{"compound": "hexagonal Ta₃Ni₃Ge₂Si", "space_group": "P6̄", "method": "r²SCAN", "electronic DOS g(EF) [states/eV per atom]": 0.733}
{"compound": "Bi2Al4O9", "space_group": "Pbam", "system": "-2% biaxial strain in the (001) plane", "method": "PBE", "average electron effective mass [m₀]": 0.57}
{"compound": "La10Ge3Si3", "space_group": "P-62m", "method": "rev-vdW-DF2", "remark": "doubtful: it includes the strain energy of another functional's geometry", "enthalpy of formation [eV per atom]": -0.65}
{"compound": "kotoite-type Mg₃B₂O₆", "system": "biaxial ε∥ = -3%, (010) plane", "method": "PBEsol", "computed Eg (direct) [eV]": 5.729}
{"compound": "ZrGeO4", "space_group": "P-4m2", "method": "PBEsol", "average electron effective mass [m₀]": 0.23}
{"compound": "cubic ordered Sc₀.₂₅In₀.₇₅N", "space_group": "Pm3̄m", "system": "biaxial ε∥ = -1.5%, (001) plane", "method": "PBEsol", "crystallographic density Dx [g/cm³]": 7.662, "mean nearest-neighbour (NN) spacing [Å]": 2.272, "shortest N nearest-neighbour distance [Å]": 2.272, "largest N–ligand distance in the first coordination shell [Å]": 2.338, "out-of-plane strain normal to (001) [%]": 1.349}
{"compound": "rhombohedral In₄Al₃P₃As₄", "space_group": "R3m", "system": "biaxial ε∥ = -1%, (0001) plane", "method": "PBEsol", "out-of-plane strain normal to (0001) [%]": 0.585}
{"compound": "orthorhombic Co₄Ni₃Cu", "space_group": "Pmmm", "system": "+3% uniaxial deformation along [010]", "method": "WC", "electronic DOS in a window of about ±0.2 eV centered on the Fermi energy [states/eV per atom]": 1.113, "spin polarisation of the electronic states near the Fermi level [%]": -71.55, "largest local magnetic moment (spin contribution) [μ_B]": 1.637}
{"compound": "orthorhombic ordered Ge₀.₃₇₅Si₀.₆₂₅", "space_group": "Pmm2", "system": "biaxial ε∥ = +3%, (001) plane", "method": "PBEsol", "largest Ge–ligand distance in the first coordination shell [Å]": 2.441, "out-of-plane strain normal to (001) [%]": -2.515}
{"compound": "SnGeSe2", "space_group": "P21/m", "system": "Pm order with 0% unlike pairs", "method": "vdW-DF-cx", "remark": "doubtful: it includes the strain energy of another functional's geometry", "E − E(Pmc21 ordering) [meV per atom]": 7.149}
{"compound": "hexagonal ordered W₀.₅Mo₀.₅Se₂", "space_group": "P6̄m2", "method": "CHGNet 0.3.0+D3(BJ) (machine-learned potential)", "softest optical mode frequency at q = 0 (negative if unstable) [cm-1]": 16.94}
{"compound": "orthorhombic ordered Sn₀.₁₂₅Ge₀.₈₇₅", "space_group": "Amm2", "method": "r²SCAN", "cell volume per atom [Å³/atom]": 25.8}
{"compound": "trigonal In₂O₃", "space_group": "P3₁21", "method": "r²SCAN", "lattice parameter a [Å]": 5.365, "c-axis lattice parameter [Å]": 7.389, "crystallographic density Dx [g/cm³]": 7.508, "mean nearest-neighbour (NN) spacing [Å]": 2.137, "shortest O nearest-neighbour distance [Å]": 2.123, "largest O–ligand distance in the first coordination shell [Å]": 2.248, "lab value": "In2O3 (phase not stated): density = 7.179 g/cm³ (cubic)"}
{"compound": "orthorhombic ordered Ta₀.₅Nb₀.₅P", "space_group": "Imm2", "method": "r²SCAN", "cell volume per atom [Å³/atom]": 15.8}
{"compound": "tetragonal InP", "space_group": "I4/mcm", "method": "PBEsol", "cell volume per atom [Å³/atom]": 20.1, "lab value": "InP (F-43m): volume = 25.41 Å³/atom (diffraction)"}
{"compound": "monoclinic ordered Mg₀.₂Cd₀.₈O", "space_group": "Cm", "system": "+1% uniaxial deformation along [010]", "method": "PBEsol", "energy difference ΔE with respect to the unstrained lattice [meV per atom]": 0.261, "uniaxial stress σ (positive in tension) [GPa]": 0.548}
{"compound": "tetragonal ordered In₀.₅Al₀.₅Sb", "space_group": "P4̄m2", "system": "+1% strain along the [100] axis, no transverse cell relaxation", "method": "PBE+D3(BJ)", "average electron effective mass [m₀]": 0.03}
{"compound": "cubic NiTiF₆", "space_group": "Fm3̄m", "system": "lattice parameters set to NiZrF₆ values", "method": "B3LYP", "net magnetic moment μ [μ_B/atom]": 0.25}
{"compound": "δ-TiH₂", "space_group": "Fm3̄m", "method": "SevenNet-0 (machine-learned potential)", "cell volume per atom [Å³/atom]": 7.2, "lab value": "volume = 7.42 Å³/atom (diffraction)"}
{"compound": "hexagonal ordered Si₀.₂₅Ge₀.₇₅", "space_group": "P6̄m2", "system": "+2% uniaxial deformation along [11̄00]", "method": "PBEsol", "remark": "without LO-TO splitting", "ω_max(Γ) [cm-1]": 446}
{"compound": "orthorhombic Mn₂Cu₂GeSb", "space_group": "Pmm2", "system": "biaxial ε∥ = -1%, (100) plane", "method": "PBEsol", "largest Cu–ligand distance in the first coordination shell [Å]": 2.720, "out-of-plane strain normal to (100) [%]": 0.969}
{"compound": "hexagonal W₃ReS₈", "space_group": "P6̄m2", "method": "PBE+D3(BJ)", "enthalpy of formation [eV per atom]": -0.80}
{"compound": "hexagonal Ti₂TaAlC₂", "space_group": "P6₃/mmc", "method": "PET-OMat-S (machine-learned potential)", "softest optical mode frequency at q = 0 (negative if unstable) [cm-1]": 53.98}
{"compound": "orthorhombic In₂Ga₂P₃Sb", "space_group": "Amm2", "method": "MACE-MPA-0 (machine-learned potential)", "enthalpy of formation [eV per atom]": -0.22}